delafossite YCuO$_2$ (R-3m), Cu-site Hg, 1 in 7 | MN15 (remark: doubtful) | calculated largest gap near E$_F$: 2.884 eV; vs experimental value: undoped YCuO2 (phase not stated): optical gap = 3.5 eV
ZnAl2SnO6 (R3) | DSH | calculated largest gap near E$_F$: 6.060 eV | calculated gap between the highest occupied and lowest unoccupied levels: 6.060 eV
Cs$_2$PdCl$_4$ (P4/mmm), Cs-site Rb, 12.5% Rb | DFT-HSE06 | calculated largest gap near E$_F$: 3.417 eV | calculated gap between the highest occupied and lowest unoccupied levels: 3.417 eV
Ba$_2$BiNbO$_6$ (R3) | DFT-HSE06 | calculated largest gap near E$_F$: 3.985 eV | calculated gap between the highest occupied and lowest unoccupied levels: 3.985 eV; vs experimental value: Ba2BiNbO6 (double perovskite, R-3): band gap = 2.8 eV (film, 300 K, UV-vis-NIR absorption)
Na$_3$Mg$_2$BiO$_6$ (C2/m), neutral Mg-site vacancy, 36-atom cell | DD-r²SCANH | calculated largest gap near E$_F$: 2.663 eV | calculated gap between the highest occupied and lowest unoccupied levels: 1.974 eV | total spin magnetic moment of the cell: 2 μB | largest local spin magnetic moment μ$_{spin}$: 0.827 μB
Lu$_3$BiO$_3$ (C2/m), Bi-site Sb, 1 in 4 | DFT-HSE06 | calculated largest gap near E$_F$: 0.663 eV | calculated gap between the highest occupied and lowest unoccupied levels: 0.663 eV
ZrSe$_2$ (P6$_3$/mmc), neutral Zr-site vacancy (site 2 of 2), 36-atom cell | M08-SO | calculated largest gap near E$_F$: 2.116 eV | calculated gap between the highest occupied and lowest unoccupied levels: 2.116 eV; vs experimental value: undoped ZrSe2 (1T, P-3m1): band gap = 1.1 eV
ilmenite-type ZnSnO$_3$ (R-3), Sn-site Nb, 1 in 8 | mBEEF | calculated largest gap near E$_F$: 2.343 eV | calculated gap between the highest occupied and lowest unoccupied levels: 0.000 eV; vs experimental value: undoped ZnSnO3 (R-3): band gap = 3.7 eV (powder, optical absorption)